Within DFT (LDA), fluorite-type PtAl2 (Fm-3m, No. 225) (remark: doubtful: it includes the strain energy of another functional's geometry) is found to have a formation energy of -0.89 eV/atom. Experiment gives PtAl2 (Fm-3m) a formation enthalpy of -252 kJ/mol (quoted from the de Boer and Pretorius compilations).
MgMnO2 (R-3m, No. 166) was studied in DFT-PBE (remark: not the ground state), where its formation energy equals -1.98 eV/atom.
Hf2ZrSiO8 (Pmm2, No. 25) was studied in SevenNet-0 (machine-learned potential), where its formation energy equals -3.00 eV/atom.
MnFe2Ni9 (P-3m1, No. 164) was studied in SevenNet-l3i5 (machine-learned potential), where its formation energy equals -0.09 eV/atom.
Within RPBE, PtRhCo2 (R-3m) (remark: doubtful: it includes the strain energy of another functional's geometry) is found to have a formation energy of 0.05 eV/atom.
Within DFT-PBE, an isolated sheet of CuO is found to have a formation energy of -0.41 eV/atom.
HfO2 (I41/amd, No. 141) was studied in SevenNet-l3i5+D3(BJ) (machine-learned potential), where its formation energy equals -3.20 eV/atom. Experimentally, HfO2 (P21/c) has a formation enthalpy of -1117 kJ/mol, or -3.859 eV/atom (298 K).
Within SevenNet-0 (machine-learned potential), TaNb3Co12 (Pmm2, No. 25) is found to have a formation energy of -0.19 eV/atom.